DFT results

Heusler LiPd2Ga, (1 1 0) surface, 4.2 Å thick film | LDA (remark: doubtful: it includes the strain energy of another functional's geometry) | surface formation energy: 1.47 J m-2
ordered InSe0.5S0.5 in P-3m1 | r2SCAN | hole effective mass mh* harmonically averaged over directions: 0.258 m_0
marcasite FeTe2 in Pnnm, neutral Te_i, 24-atom simulation cell | r2SCAN | D(E) averaged from about 0.4 eV below to about 0.4 eV above EF: 0.487 states/eV per atom | near-EF spin polarization: 15.76 % | total spin moment per cell: 4.544 μ_B | max. atomic spin moment ms: 1.633 μ_B
Hf5WMo2N8 in Pm | LDA | theoretical band gap Eg: 0.00 eV
rutile GeO2 in P4_2/mnm, (1 0 1) surface, 7.2 Å thick film | LDA | CBM depth below vacuum: 6.58 eV
RbMgBO3 in P6_3/mmc, Ge_B, 1/6 substitution | PBEsol+D3(BJ) | total spin moment per cell: 1 μ_B | max. atomic spin moment ms: 0.193 μ_B
LiOH in P4/nmm, 2D sheet, 1-layer | r2SCAN+D4 | IP: 5.42 eV
ordered PtGe0.5Si0.5 in P2_1/c, (0 0 1) surface, 7.3 Å thick film | r2SCAN+rVV10 (remark: doubtful: it includes the strain energy of another functional's geometry) | surface formation energy: 1.62 J m-2
Mg3SeTe2 in P6_3mc, (10-10) surface, 3.9 Å thick film | HSE06@PBE | theoretical band gap Eg: 3.40 eV
Cs4NaLiSb2Cl12 in I4/mmm | PBE (remark: doubtful: it includes the strain energy of another functional's geometry) | enthalpy of mixing ΔH_mix from the P4/mmm end members Cs2LiSbCl6 and Cs2NaSbCl6: -2.475 meV atom⁻¹
Cs2S3 in Cmc2_1 | PBEsol | lattice constant a: 7.564 Å | lattice parameter b: 10.98 Å | c lattice constant: 7.935 Å; vs experiment: a = 7.712, b = 10.939, c = 8.111 Å (diffraction, on the paper's own axes)
fcc Li, (0 0 1) surface, 15.1 Å thick film | PBEsol | D(E) averaged from about 0.2 eV below to about 0.2 eV above EF: 0.515 states/eV per atom